Simulation summary

## SnMgBi₂O₆ (space group P2₁/c)
r2SCAN+rVV10 results
net magnetic moment: 0.0 μB/atom

## Zn₃CdS₄ (space group I-42m)
HSE06 hybrid DFT results
theoretical least direct gap: 2.89 eV
theoretical band gap with spin-orbit coupling: 2.86 eV
density: 4.27 g/cm³
energy above competing phases: 10 meV/atom
experiment: Cd0.25Zn0.75S (alloy, P63mc): band gap 3.2 eV (film, optical absorption)

## Lu₂GeO₅ (space group C2/c)
r2SCAN meta-GGA results
bulk modulus: 88 GPa

## MgZn2S3 (space group Cmc21)
B3LYP results
remark: without LO-TO splitting
highest zone-center phonon frequency: 337 cm-1

## Cu₂Se₃ (space group Fdd2)
HSE06+D3 results
formation energy: 0.0 eV/atom

## DyTaO₄ (dysprosium tantalate) (space group C2/c), (010) surface plane
r2SCAN meta-GGA results
remark: 4f levels left out
ionization energy: 7.9 eV

## HfSBr (space group Pmmn)
r2SCAN+rVV10, for the best-conducting or the mean polarisation results
energy of the lowest plasmon for the best-conducting or the mean polarisation: 2.46 eV

## Rh₇Sc₃P₄ (space group C2/m)
r2SCAN+rVV10 results
width of the hyperbolic range of photon energy: 0.00 eV
chroma C*: 4
lightness L*: 77
redness a*: -1
yellowness b*: 4
least plasma energy over polarisations: 2.38 eV

## wurtz-stannite CdLi₂GeO₄
r2SCAN meta-GGA results
formation energy: -1.9 eV/atom

## LiBC₄N₄ (lithium tetracyanoborate) (space group P-43m)
HSE06 hybrid DFT results
net magnetic moment: 0.0 μB/atom

## Ga₂BiTe₄ (space group P4/nnc)
G₀W₀@r2SCAN (with r2SCAN's spin-orbit coupling added) results
theoretical least direct gap by G0W0 with spin-orbit coupling: 1.60 eV
theoretical excess of the least direct gap over the band gap by G0W0 with spin-orbit coupling: 0.18 eV

## CaRhAl4Si2 (space group P4/mmm), (103) surface
r2SCAN meta-GGA results
surface energy: 1.1 J/m2

## NaScGe2O6 (space group C2/c), temperature: 300
DFT (PBEsol) results
lattice thermal conductivity in its best direction at 300 K by the Boltzmann equation in PBEsol: 3.13 W/(m K)
mean lattice thermal conductivity with one isotope of each element at 300 K by the Boltzmann equation in PBEsol: 2.42 W/(m K)
share of the heat-carrying phonons' scattering that is by four-phonon collisions at 300 K by the Boltzmann equation in PBEsol: 23.7 %
free path beyond which half of the heat is carried at 300 K by the Boltzmann equation in PBEsol: 10.3 nm
lattice thermal conductivity along a at 300 K by the Boltzmann equation in PBEsol: 1.97 W/(m K)
lattice thermal conductivity along b at 300 K by the Boltzmann equation in PBEsol: 2.25 W/(m K)

## GaKTe₂ (space group I-42d)
HSE06 hybrid DFT results
theoretical least direct gap: 2.20 eV
theoretical band gap with spin-orbit coupling: 2.04 eV
density: 4.08 g/cm³
energy above competing phases: 35 meV/atom

## Sr3MgNb2O9 (space group P-3m1)
r2SCAN meta-GGA results
theoretical band gap: 3.3 eV

## BiAlSeCl4 (space group I-4), (101) surface, another cut
r2SCAN+rVV10 results
surface energy: 0.2 J/m2